Simulation summary

r²SCAN predicts that KInHf2O6 (space group P4/mmm) has a calculated density of 7.531 g/cm³, a mean nearest-neighbour (NN) spacing of 2.177 Å, an a of 4.068 Å, a c lattice constant of 8.087 Å and a mean In-site bond distance (CN = 12) of 2.727 Å.
r²SCAN gives orthorhombic NiAuPtFe (space group Pmmm) (cell parameters taken from FePtPdNi) a magnetic moment of 1.13 μB per atom.
SCAN gives CrI2 (space group P21) (+4.5% biaxial strain in the (010) plane, other dimensions held) (remark: doubtful) a conduction-band effective mass of 1.41 m_e.
PBE gives a sheet of CuO an average DOS within approximately ±0.4 eV of the Fermi level of 0.487 states/eV per atom.
LDA predicts that rhombohedral Al$_{2}$CS (space group R3m) (+2% uniaxial deformation along [11$\bar{2}$0], cell otherwise fixed) has a lowest optical phonon frequency at Γ (imaginary shown as negative) of 144.6 cm-1.
PBEsol predicts that tetragonal Cr$_{5}$B$_{3}$ (space group I4/mcm) (-3.6% uniaxial deformation along [001], cell otherwise fixed) has an average DOS within approximately ±0.4 eV of the Fermi level of 0.731 states/eV per atom.
HSE06@PBE gives rhombohedral Al$_{3}$LuO$_{6}$ (space group R3) a calculated band gap of 7.06 eV.
RPBE gives Pb2FeNbO6 (space group Fm-3m) (no spin) a calculated band gap of 0.00 eV. In experiments on PbFe0.5Nb0.5O3 (perovskite, Cm), the band gap is 2.67 eV (ceramic).
PET-OMat-S (machine-learned potential) gives tetragonal TaMnBa$_{2}$O$_{6}$ (space group P4/mmm) an elastic stiffness c44 of 85.48 GPa, a ν$_{H}$ of 0.229, a polycrystalline P-wave velocity of 5.703 km/s, an isotropic aggregate V$_{S}$ of 3.382 km/s and a Debye temperature Θ$_{D}$ from the average sound velocity of 462.1 K.
AM05 predicts that orthorhombic ordered Cd$_{0.125}$Zn$_{0.875}$O (space group Amm2) (cell parameters taken from MgZn$_{7}$O$_{8}$) has a calculated direct gap E$_{g}$,dir of 0.681 eV.
PBE predicts that monoclinic ordered Cs$_{0.5}$Rb$_{0.5}$I$_{4}$ (space group Pc) ((001) plane strained biaxially by +2%) has an a of 10.94 Å, a unit cell dimension b of 9.317 Å, a c lattice constant of 11.31 Å, a calculated density of 3.832 g/cm³, a mean nearest-neighbour (NN) spacing of 3.105 Å and a minimum first-shell distance around I of 2.835 Å.
PBEsol predicts that cubic PbCuCoCr (space group F$\bar{4}$3m) has a magnetic moment of 0.76 μB per atom.
PBE gives orthorhombic ordered Si$_{0.5}$Sn$_{0.5}$ (space group Imm2) a volume per atom of 27.7 Å³ per atom.
EAM (force field) gives L10 NiFe (space group P4/mmm) (+0.5% biaxial strain in the (001) plane) a volume per atom of 10.3 Å³ per atom. When unstrained NiFe (P4/mmm) is measured, the volume is 11.49 Å³/atom (diffraction).
r²SCAN predicts that BN (space group P63/mmc) (+1.2% biaxial strain in the (0001) plane) has a conduction-band effective mass of 0.58 m_e.
PBE predicts that rhombohedral ordered In$_{1.5}$Ga$_{0.5}$O$_{3}$ (space group R3) (+2.4% uniaxial deformation along [0001], cell otherwise fixed) has an energy relative to the unstrained structure of 4.100 meV/atom and a uniaxial normal stress (compression negative) of 5.067 GPa.